Compound, Space group, Case, Theory, Remark, Result, experimental value
monoclinic ordered Hf₀.₂₅Ti₀.₇₅Si, "Pm, No. 6", under biaxial strain of +2.4% in the (001) plane, GGA-PBE, -, DOS near E_F (about ±0.2 eV) 0.319 states/eV per atom; E_strained − E_unstrained 14.48 meV atom⁻¹; ⟨σ_∥⟩ (tension positive) 6.123 GPa, -
tetragonal Cu₂TlSe₂, "I4/mmm, No. 139", under biaxial strain of -1.2% in the (100) plane, r²SCAN+rVV10, -, DOS near E_F (about ±0.2 eV) 0.457 states/eV per atom, -
Ti2CN, R-3m, +1.6% uniaxial strain along [0001], DFT-LDA, -, DOS near E_F (about ±0.2 eV) 0.330 states/eV per atom, -
CuSn3O4, P4mm, "+3% biaxial strain in the (001) plane, other dimensions held", r²SCAN+rVV10, -, DOS near E_F (about ±0.2 eV) 0.228 states/eV per atom; E_strained − E_unstrained 19.44 meV atom⁻¹; ⟨σ_∥⟩ (tension positive) 6.260 GPa, -
BaMn2SnO6, P4/mmm, -, DFT-LDA, -, DOS near E_F (about ±0.2 eV) 0.256 states/eV per atom; degree of spin polarisation around E_F 56.31 %; maximum local spin moment 2.768 μ_B, -
monoclinic As₂P₅I₃, "Cm, No. 8", pressure: 6 GPa, PBE+D3(BJ), doubtful, DOS near E_F (about ±0.2 eV) 0.327 states/eV per atom, -
θ-tantalum nitride, -, -, rSCAN, -, DOS near E_F (about ±0.2 eV) 0.029 states/eV per atom, -
hexagonal ZrSiC₂, "P6̄m2, No. 187", -, DFT-LDA, -, DOS near E_F (about ±0.2 eV) 0.174 states/eV per atom; modulus of rigidity (Hill average) 34.07 GPa; aggregate Young's modulus Y (VRH) 95.38 GPa; elastic stiffness c11 272.4 GPa; elastic stiffness c12 262.7 GPa; elastic stiffness c13 57.89 GPa, -
Ta4GeC3, P-43m, -, PBE+SOC, -, DOS near E_F (about ±0.2 eV) 0.382 states/eV per atom, -
tetragonal CuIn₄, "I4/mmm, No. 139", -, r²SCAN, -, DOS near E_F (about ±0.2 eV) 0.368 states/eV per atom, -
rhombohedral TiZn, "R3̄m, No. 166", -, PW91, -, DOS near E_F (about ±0.2 eV) 0.719 states/eV per atom; Fermi velocity averaged over the Fermi surface 3.673 10⁵ m/s, -
monoclinic PtCuAl₂, "P2/m, No. 10", under biaxial strain of +1.5% in the (001) plane, DFT-LDA, -, DOS near E_F (about ±0.2 eV) 0.331 states/eV per atom; Fermi velocity averaged over the Fermi surface 7.283 10⁵ m/s; E_strained − E_unstrained 5.554 meV atom⁻¹; ⟨σ_∥⟩ (tension positive) 4.268 GPa, -
high-temperature hexagonal CsCuCl3, P63/mmc, at 3 GPa, r²SCAN+rVV10, -, DOS near E_F (about ±0.2 eV) 0.609 states/eV per atom; degree of spin polarisation around E_F -99.99 %; maximum local spin moment 0.557 μ_B, "CsCuCl3 (hexagonal, P6122) at ambient pressure: ordered moment = 0.58 μB (for Cu, 4.2 K)"
tetragonal CePd₂Ga₂, "P4/nmm, No. 129", "biaxially strained by +1.5% in the (110) plane, cell otherwise fixed", GGA-PBEsol, "doubtful: the average over energy may be far from the value at the Fermi level itself, and can even change the other way", DOS near E_F (about ±0.2 eV) 1.739 states/eV per atom, -
L10 FePt, P4/mmm, -0.8% biaxial strain in the (001) plane, r²SCAN, -, DOS near E_F (about ±0.2 eV) 0.592 states/eV per atom; Fermi velocity averaged over the Fermi surface 5.613 10⁵ m/s; degree of spin polarisation around E_F -51.40 %; maximum local spin moment 3.218 μ_B; E_strained − E_unstrained 1.922 meV atom⁻¹; ⟨σ_∥⟩ (tension positive) -2.898 GPa, "FePt (P4/mmm): ordered moment = 2.8 μB (for Fe, by neutron diffraction, on a bulk sample)"
trigonal HgTiNSb, "P3m1, No. 156", pressure: 8 GPa, r²SCAN, doubtful, DOS near E_F (about ±0.2 eV) 0.093 states/eV per atom, -
alpha-hafnium, -, -, vdW-DF2, -, DOS near E_F (about ±0.2 eV) 0.842 states/eV per atom, -
SrRuO3, I4/mcm, -, DFT-LDA, -, DOS near E_F (about ±0.2 eV) 0.671 states/eV per atom; degree of spin polarisation around E_F -12.65 %; maximum local spin moment 0.761 μ_B, "SrRuO3 (perovskite, Pnma): ordered moment = 1.4 μB (for Ru, neutron diffraction)"
hexagonal RhCo, "P6̄m2, No. 187", under biaxial strain of +3% in the (0001) plane, DFT-LDA, -, DOS near E_F (about ±0.2 eV) 1.156 states/eV per atom; Fermi velocity averaged over the Fermi surface 3.380 10⁵ m/s; degree of spin polarisation around E_F -8.94 %; maximum local spin moment 1.892 μ_B, -
trigonal BeCdNF, "P3m1, No. 156", pressure: 5 GPa, PW91, -, DOS near E_F (about ±0.2 eV) 0.181 states/eV per atom, -
tetragonal Sr₂TiNbO₆, "P4/mmm, No. 123", pressure: 8 GPa, r²SCAN+rVV10, -, DOS near E_F (about ±0.2 eV) 0.189 states/eV per atom, -
orthorhombic V₃B₄, "Immm, No. 71", under biaxial strain of +2% in the (010) plane, r²SCAN, -, DOS near E_F (about ±0.2 eV) 0.389 states/eV per atom; E_strained − E_unstrained 13.89 meV atom⁻¹; ⟨σ_∥⟩ (tension positive) 12.87 GPa, -
PbSe, Pm-3m, -, rev-vdW-DF2, doubtful, DOS near E_F (about ±0.2 eV) 0.414 states/eV per atom, -
rhombohedral HfTaCSi, "R3m, No. 160", lattice parameters set to HfWCSi values, DFT-LDA, -, DOS near E_F (about ±0.2 eV) 0.705 states/eV per atom; Fermi velocity averaged over the Fermi surface 3.540 10⁵ m/s, -
trigonal NbMoSSe₃, "P3m1, No. 156", -, PBE+SOC, -, DOS near E_F (about ±0.2 eV) 0.454 states/eV per atom, -
TiMoN2, P-3m1, -, r²SCAN+rVV10, doubtful, DOS near E_F (about ±0.2 eV) 0.259 states/eV per atom, -
Pd2SiGe, P21, -2% uniaxial strain along [010], r²SCAN, doubtful: it relaxed to a cell whose proportions differ from the given one's by over 8%, DOS near E_F (about ±0.2 eV) 0.266 states/eV per atom; E_strained − E_unstrained 3.452 meV atom⁻¹; uniaxial stress σ (positive in tension) -3.311 GPa, -
trigonal ordered ZrS₁.₅Se₀.₅, "P3m1, No. 156", lattice parameters set to Mo₂S₃Se values, optB88-vdW, -, DOS near E_F (about ±0.2 eV) 0.502 states/eV per atom, -
monoclinic Ga₂BAs₂Sb, "Cm, No. 8", -, PBE+D3, doubtful, DOS near E_F (about ±0.2 eV) 0.043 states/eV per atom, -
PtAl3, R-3m, -, GGA-PBEsol, -, DOS near E_F (about ±0.2 eV) 0.328 states/eV per atom; Fermi velocity averaged over the Fermi surface 6.182 10⁵ m/s, -
Li3Cd, Fm-3m, -, PBE+D4, -, DOS near E_F (about ±0.2 eV) 0.444 states/eV per atom; Fermi velocity averaged over the Fermi surface 8.066 10⁵ m/s; modulus of rigidity (Hill average) 9.35 GPa; aggregate Young's modulus Y (VRH) 24.69 GPa; elastic stiffness c11 26.27 GPa; elastic stiffness c12 21.31 GPa, -
orthorhombic Fe₂Ni, "Cmme, No. 67", -, r²SCAN, -, DOS near E_F (about ±0.2 eV) 0.797 states/eV per atom; degree of spin polarisation around E_F -67.02 %; maximum local spin moment 2.802 μ_B, -